brookite TiO₂ in No. 61, (010) facet, 13.8 Å thick by r²SCAN → electron affinity χ 5.42 eV [experiment: TiO2 (phase not stated): electron affinity = 3.9 eV]
CuPt-ordered GaAlAs₂, (112̄0) facet, 4.0 Å thick by GGA-PBE → electron affinity χ 3.71 eV
zinc-blende CdS in No. 216, (110) facet, 14.6 Å thick by PBE0@PBE → electron affinity χ 4.06 eV [experiment: CdS (P63mc): electron affinity = 4.8 eV (single crystal, photoemission)]
CsGaS₂-mC16, (001) facet, 5.5 Å thick by GGA-PBE → electron affinity χ 2.20 eV
4H-CdI₂, 2D form, 2 layers thick by PBEsol+D3(BJ) → electron affinity χ 4.02 eV
Ga₂NP in No. 156, (112̄0) facet, 5.3 Å thick by PBEsol+D3(BJ) → electron affinity χ 4.38 eV
InN, (101̄0) facet, 6.2 Å thick by r²SCAN → electron affinity χ 4.49 eV [experiment: InN (P63mc): electron affinity = 5.7 eV]
BiSbS₃ in No. 8, 2D form, 2 layers thick by PBE+D3(BJ) → electron affinity χ 5.04 eV
karrooite (MgTi₂O₅) in No. 63, (001) facet, 5.0 Å thick by r²SCAN → electron affinity χ 3.04 eV
In₂Ga₂AlAs₅ in No. 160, (112̄0) facet, 8.4 Å thick by LDA → electron affinity χ 4.12 eV
cotunnite-type CaH2 in Pnma, (010) surface, 8.9 Å film by HSE06@PBE → electron affinity χ 0.87 eV
LiScTe2 in R3m, (11-20) surface, 4.6 Å film by HSE → electron affinity χ 3.51 eV
CdTeMoO₆ in No. 113, 2D form, 1L by GGA-PBEsol → electron affinity χ 4.93 eV
alpha-cristobalite SiO2 in P41212, (001) surface, 6.9 Å film by GGA-PBE → electron affinity χ 4.20 eV [experiment: SiO2 (phase not stated): electron affinity = 0.9 eV]
Bi₃SbS₃Te₃, 2D form by GGA-PBE (remark: doubtful) → electron affinity χ 4.87 eV
InSe, 2D form by HSE → electron affinity χ 3.71 eV
WMoSe₄ in No. 59, 2D form, 2 layers thick by r2SCAN+D3(BJ)-ATM → electron affinity χ 3.88 eV
CuPt-ordered Ga2AsSb in R3m, (11-20) surface, 8.5 Å film by GGA-PBE → electron affinity χ 3.96 eV
α-SnSe in Pnma, sheet, 1 layer by LDA → electron affinity χ 3.70 eV [experiment: SnSe (orthorhombic (GeS-type, Pnma)): electron affinity = 4.03 eV ((100) face, photoemission plus optical absorption)]
tetragonal LiInO₂, (100) facet, 4.3 Å thick by PBE+rVV10L → electron affinity χ 3.65 eV
In₃P₂Sb in No. 44, (100) facet, 8.7 Å thick by GGA-PBEsol → electron affinity χ 4.00 eV
Al₂PAs in No. 160, (112̄0) facet, 13.8 Å thick by PBE+D3 → electron affinity χ 4.50 eV
In₂AlNP₂ in No. 156, (112̄0) facet, 3.8 Å thick by GGA-PBEsol → electron affinity χ 3.80 eV
CsLiS in P63/mmc, (11-20) surface, 8.5 Å film by r²SCAN → electron affinity χ 1.17 eV
WMoS₄ in No. 12, 2D form, 2 layers thick by LDA → electron affinity χ 4.43 eV
In₄GaAs₂Sb₃ in No. 8, (010) facet, 8.9 Å thick by HSE → electron affinity χ 3.62 eV
InGaAlP₃ in No. 8, (010) facet, 3.9 Å thick by HSE06@PBE → electron affinity χ 3.41 eV
InAlAsSb in No. 160, (112̄0) facet, 4.4 Å thick by GGA-PBEsol → electron affinity χ 3.66 eV
HfSSe in C2/m, sheet, 2 layers by rev-vdW-DF2 → electron affinity χ 5.37 eV
Hf₂ZrS₆ in No. 162, 2D form, 1L by GGA-PBE → electron affinity χ 5.24 eV
Al₅P₄As in No. 160, (112̄0) facet, 7.8 Å thick by LDA → electron affinity χ 4.49 eV
Al₄P₂AsSb in No. 160, (112̄0) facet, 6.1 Å thick by r²SCAN → electron affinity χ 4.98 eV